Computed values

Task: estimate the DFT (LDA) result for NiBaSTe (space group Pmm2, orthorhombic) (at 4 GPa) (remark: doubtful: the average over energy may be far from the value at the Fermi level itself, and can even change the other way).
Answer: density of states within about 0.2 eV of the Fermi level 0.572 states/eV per atom

Q: What does MACE-MPA-0 (machine-learned potential) give for TiIn2MgO6 (space group P4/mmm, tetragonal)?
A: The lowest optical phonon at the zone centre (negative if imaginary) is -205.5 cm⁻¹.

In experiments on unstrained FeAl (Pm-3m), the band gap is 0 eV (metallic, no gap).
Q: What does DFT-PBE give for CsCl-type iron monoaluminide ((001) in-plane biaxial strain of +2%)?
A: The calculated band gap is 0.00 eV.

Q: What does PBEsol+SOC give for LuCu6Al6 (space group Immm)?
A: The density of states within about 0.4 eV of the Fermi level is 0.280 states/eV per atom.

Q: What does DFT-PBEsol give for a 2D form of GeTe (germanium telluride) (ε_biax = +3% in plane)?
A: The mean distance to the nearest neighbour is 2.694 Å, the height between the outermost atoms is 2.948 Å, the shortest distance from Ge to its first shell of neighbours is 2.694 Å and the longest distance from Ge to its first shell of neighbours is 3.281 Å.

Q: What does DFT-PBEsol give for LiInTe2 (space group R3m) (-1% biaxial strain in the (0001) plane)?
A: The energy relative to the unstrained cell is 1.365 meV/atom and the mean in-plane stress, positive in tension is -0.620 GPa.

Task: estimate the vdW-DF-cx result for Ga2In3AsSb4 (space group R3m, rhombohedral) ((0001)-plane biaxial strain: -2.4%, cell clamped out of plane).
Answer: density of states within about 0.2 eV of the Fermi level 0.065 states/eV per atom, energy relative to the unstrained cell 12.59 meV/atom and mean in-plane stress, positive in tension -2.812 GPa

Q: What does CHGNet 0.3.0 (machine-learned potential) give for CoRh (space group P4/mmm) (at 3 GPa)?
A: The volume is 12.4 Å³ per atom.

Q: What does DFT-r2SCAN give for InCu3Sr2O7 (space group Pmmm, orthorhombic) (at 2 GPa)?
A: The volume is 12.0 Å³ per atom.

Q: What does DFT-PBE give for cubic VSrO3 (at 12 GPa) (remark: doubtful)?
A: The largest spin moment on one atom is 0.303 μB.

Task: estimate the DFT-r2SCAN result for PdPtFe2 (space group Cmmm, orthorhombic) (in the unit cell of Fe2PtNi).
Answer: net magnetic moment 1.66 μB per atom

Task: estimate the LAK result for AlGa (space group Pm-3m, cubic).
Answer: formation energy 0.21 eV per atom

Q: What does DFT (LDA) give for Zn2SrAs2 (space group P-3m1, trigonal)?
A: The calculated band gap is 0.33 eV.

Q: What does DFT-PBE give for GeSi3 (space group P-4m2, tetragonal) ((100)-plane biaxial strain: +3%, cell clamped out of plane)?
A: The lowest optical phonon at the zone centre (negative if imaginary) is 131.4 cm⁻¹.

Q: What does RPBE give for AlAuLu2Se5 (space group P3m1, trigonal) (at 0.5 GPa)?
A: The density of states within about 0.2 eV of the Fermi level is 0.152 states/eV per atom.

Task: estimate the PET-OMAD-S (machine-learned potential) result for HgSiSb2 (space group R3m, rhombohedral).
Answer: volume 30.4 Å³ per atom

Task: estimate the DFT-PBE result for cubic perovskite YAlO3 (space group Pm-3m).
Answer: calculated smallest direct gap 3.534 eV

Task: estimate the DFT-PBEsol result for AlScLu2O6 (space group R-3, rhombohedral).
Answer: formation energy -3.44 eV per atom

Task: estimate the SCAN result for Ti2ZrHfO8 (space group Pm, monoclinic) (remark: doubtful).
Answer: mean electron effective mass 2.60 electron masses

As measured, unstrained GaN (P63mc) has a volume of 11.52 Å³/atom (diffraction).
Task: estimate the AM05 result for GaN (gallium nitride) ((0001) in-plane biaxial strain of -1%).
Answer: volume 11.3 Å³ per atom

Q: What does r2SCAN+rVV10 give for zinc-blende hafnium carbide?
A: The volume is 15.8 Å³ per atom.

Q: What does DFT-r2SCAN give for Zr2CS MAX phase (space group P63/mmc)?
A: The density of states within about 0.2 eV of the Fermi level is 0.212 states/eV per atom.

Task: estimate the DFT-r2SCAN result for Ti2SnBaO7 (space group Imma, orthorhombic).
Answer: formation energy -2.76 eV per atom

Measurements on AlGaO3 (alloy, R-3c) find a band gap of 6.45 eV (film, XPS energy-loss onset).
Q: What does DFT-PBEsol give for AlGaO3 (space group R3c) (-0.5% uniaxial strain along [0001])?
A: The calculated smallest direct gap is 4.012 eV.